Calculated properties

PBEsol predicts that Cu3Ga2Ni (space group P-3m1) has an E_f of 0.0 eV/atom. r2SCAN gives PtRhCuAl3 (space group I4/mmm) an E_f of -0.8 eV/atom. r2SCAN predicts that Cu2NbO6Ta (space group C2/m) has an E_f of -2.2 eV/atom. RPA@r2SCAN gives CaFH2Rb (space group P4/mmm) an E_f of -1.6 eV/atom. PBEsol gives Ru5W3 (space group P-6m2) an E_f of 0.1 eV/atom. PET-MAD-S 1.6 (machine-learned potential) predicts that KAgGa2S4 (space group I-42m) has an E_f of -0.8 eV/atom. PET-OMat-S (machine-learned potential) gives AsBr3Cl3MgRb (space group P1) an E_f of -1.4 eV/atom. PBEsol predicts that AsAuO4 (space group I-4) has an E_f of -0.7 eV/atom. LAK predicts that AgLaCuGa2 (space group I-4m2) (remark: doubtful: it includes the strain energy of another functional's geometry) has an E_f of -0.4 eV/atom. PET-OMAD-S+D3(BJ) (machine-learned potential) gives Al3NP2 (space group C222) an E_f of -0.7 eV/atom. PBEsol gives CaSi3Zn (space group I4mm) an E_f of -0.2 eV/atom. r2SCAN gives Ba2GeZn (space group Fm-3m) an E_f of -0.4 eV/atom. AM05 gives Al3CaGe2La2Pt (space group Amm2) an E_f of -0.8 eV/atom. HSE06 gives Pt3Zr5 (space group P-4m2) an E_f of -0.8 eV/atom. PBEsol gives Al4Cu2NiPt (space group Pmmm) an E_f of -0.5 eV/atom. r2SCAN gives PtSn8Zn3 (space group Pm-3m) an E_f of 0.0 eV/atom. r2SCAN+SOC predicts that N4Nb2TiW (space group Pmm2) has an E_f of -1.2 eV/atom. PET-MAD-S 1.6 (machine-learned potential) gives LaSSeY (space group R3m) an E_f of -2.3 eV/atom. RPA@r2SCAN gives Al4CdMgO8 (space group F-43m) an E_f of -3.0 eV/atom. rev-vdW-DF2 gives BaGe2 (barium digermanide) (space group R-3m) (remark: doubtful: it includes the strain energy of another functional's geometry) an E_f of -0.5 eV/atom. SCAN gives NaGeAs (space group R3m) an E_f of -0.3 eV/atom. HSE06 gives CuGa3P2S2 (space group P-4m2) an E_f of -0.6 eV/atom. PET-OMAD-S (machine-learned potential) predicts that BaCdMg (space group P-6m2) has an E_f of -0.2 eV/atom. SevenNet-l3i5 (machine-learned potential) gives ZnS (zinc monosulfide) (space group I4/m) an E_f of -0.7 eV/atom. In the lab, ZnS (F-43m) shows a formation enthalpy of -206 kJ/mol (298 K, thermochemical tables).